- B11 TiCu: PET-OMat-S (machine-learned potential) volume 14.3 Å³ per atom [experiment: volume 14.22 Å³/atom (diffraction)]
- rock salt sodium fluoride [Fm-3m, cubic]: LDA volume 11.6 Å³ per atom [experiment: volume 12.44 Å³/atom (303 K, diffraction)]